## corundum-type In2O3, (0001) face, d_slab = 4.9 Å
PBEsol+D3(BJ) results
valence band maximum below the vacuum level: 5.65 eV
expt.: In2O3 (Ia-3): ionisation energy 8.15 eV

## 2H-WSSe, niobium-for-tungsten substitution, 1 of 8 replaced
mBJ results
calculated largest spacing between adjacent energy levels near the Fermi level: 0.853 eV
calculated E_LUMO − E_HOMO: 0.000 eV
expt.: WSSe (P3m1): optical gap 1.89 eV (film, 1 layer, 4 K, reflectance contrast and photoluminescence)

## Ta2N in P-3m1, #164, (10-10) face, d_slab = 13.4 Å
LDA results
remark: doubtful: it includes the strain energy of another functional's geometry
specific surface energy: 3.47 J/m^2

## ordered K1.5Rb0.5NiO2 in Amm2, #38
r²SCAN results
remark: doubtful: it includes the strain energy of another functional's geometry
formation energy: -1.31 eV atom⁻¹

## vacancy-ordered double perovskite Cs2SnCl6 in Fm-3m, (111) surface, 17.9 Å film
GGA-PBEsol results
mean nearest-neighbour distance: 2.708 Å
film thickness t from the outermost nuclear positions: 14.77 Å
minimum nearest-neighbour distance: 2.442 Å

## marcasite FeTe2 in Pnnm, (001) surface, 7.7 Å film
GGA-PBEsol results
remark: doubtful
specific surface energy: 1.21 J/m^2

## TiSi3O8 in Cmmm, #65
GGA-PBEsol results
cell length a: 6.026 Å
lattice parameter b: 6.122 Å
c lattice constant: 5.519 Å

## AlGa2Li3S5O in Cm, #8
PBE+D3(BJ) results
remark: doubtful: it includes the strain energy of another functional's geometry
formation energy: -1.26 eV atom⁻¹

## Ta2O5 in Pbam, #55
GGA-PBE results
electron effective mass m*: 0.74 m_0

## rutile TiO2, (100) face, d_slab = 11.5 Å
r²SCAN results
calculated smallest valence-to-conduction band gap at the same k-point: 2.459 eV
expt.: bulk TiO2 (rutile, P42/mnm): smallest direct gap 3.2 eV

## InAlO3 in R3c, #161
LDA results
static k value: 12.8

## BaSeS3 in P21/m, #11
PET-OMat-S (machine-learned potential) results
volume per atom: 28.9 Å³/atom